DFT results

DFT (PBEsol) predicts that MgLaLuO4 [Aem2] (at 6 GPa) has a V/N of 12.2 A^3/atom.
r2SCAN meta-GGA predicts that TaNbIr6 [P-6m2] has a V/N of 14.9 A^3/atom.
r2SCAN meta-GGA predicts that SiSn [P3m1] has a V/N of 27.2 A^3/atom.
DFT (PBEsol) predicts that Si4CGe3 [P3m1] has a V/N of 18.3 A^3/atom.
r2SCAN meta-GGA gives TiRuNi3Al3 [Amm2] (-1.6% uniaxial strain along [100]) a V/N of 12.5 A^3/atom.
TM gives La3RhSe2 [I4/mmm] a V/N of 27.5 A^3/atom.
MACE-MPA-0 (machine-learned potential) predicts that RhSbS [Pmn2_1] (-0.75% axial strain in the [100] direction) has a V/N of 19.5 A^3/atom.
r2SCAN meta-GGA predicts that KCdBiBr6 [P312] has a V/N of 36.4 A^3/atom.
PET-OMat-S (machine-learned potential) gives TlMnOSe [P4/nmm] a V/N of 23.5 A^3/atom.
EAM (force field) gives TaW2Ti4Mo2 [C2/m] a V/N of 16.8 A^3/atom.
DFT-LDA gives CdNi2Br6 [P-31m] a V/N of 23.2 A^3/atom.
r2SCAN meta-GGA gives RbAu2PSe4 [I222] (+0.75% isotropic strain within the (001) plane) a V/N of 29.9 A^3/atom.
BLYP predicts that Cs2RbInF6 [Fm-3m] has a V/N of 22.4 A^3/atom.
HSE06 hybrid DFT gives BaAsBS4 [C2/m] a V/N of 26.0 A^3/atom.
r²SCAN+rVV10 gives Cs2IrF5 [P4/mmm] a V/N of 21.3 A^3/atom.
r2SCAN meta-GGA predicts that Hg2Tl4SeTe [P2/m] has a V/N of 33.0 A^3/atom.
MACE-MPA-0 (machine-learned potential) predicts that Ti2Cu3 [P4/nmm] (+2.4% isotropic strain within the (001) plane) has a V/N of 14.2 A^3/atom. Measurements on unstrained Ti2Cu3 (P4/nmm) find a volume of 13.67 Å³/atom (diffraction).
MACE-MPA-0 (machine-learned potential) gives Rh2CoPtAl4 [R-3m] (-1% biaxial strain in the (0001) plane) a V/N of 13.2 A^3/atom.
DFT (PBEsol) predicts that Mn3B4 [Immm] (+2% biaxial strain in the (010) plane) has a V/N of 7.9 A^3/atom. As measured, unstrained Mn3B4 (Immm) has a volume of 8.24 Å³/atom (diffraction).
PBEsol+SOC predicts that Na2ThP2 [P-3m1] has a V/N of 24.0 A^3/atom.
r2SCAN meta-GGA predicts that SnSi3O8 [Immm] has a V/N of 8.9 A^3/atom.
DFT (PBEsol) gives Nb4W5Ta [P4/mmm] a V/N of 16.5 A^3/atom.
HSE06+D3 predicts that Si6H14O5 [C2] (at 3 GPa) has a V/N of 10.3 A^3/atom.
DFT (PBEsol) gives MnSeO4 [Cmcm] (-1.5% isotropic strain within the (001) plane) a V/N of 12.9 A^3/atom. Experiment gives unstrained MnSeO4 (Pnma) a volume of 13.39 Å³/atom (diffraction).